HPN2 (space group P212121) by WC => computed band-gap energy 4.73 eV
WSeO$_{6}$ (space group R$\bar{3}$, #148) by PBEsol => computed band-gap energy 1.39 eV
tetragonal Ce1 Cu2 Si2 (100) (space group I4/mmm), 8.1 Å thick film by HSE06 => computed band-gap energy 0.00 eV [measured: bulk Ce1 Cu2 Si2 (I4/mmm): band gap = 0 eV (a metal, no gap)]
scheelite lutetium orthovanadate by HSE12s => computed band-gap energy 4.65 eV [measured: LuVO4 (I41/amd): band gap = 3.79 eV (normal-incidence reflectance maximum)]
RuPdGa2 (space group P4/mmm), (110) surface, 8.6 Å film by HSEsol => computed band-gap energy 0.00 eV
TaPd8 (space group I4/mmm) by PBEsol => computed band-gap energy 0.00 eV
Fe$_{3}$Co$_{5}$ (space group I4/mmm, #139) by WC => computed band-gap energy 0.00 eV
Hf$_{5}$Zn (space group P4/mmm, #123), (110) surface plane, 4.4 Å thick film by HSE06 => computed band-gap energy 0.00 eV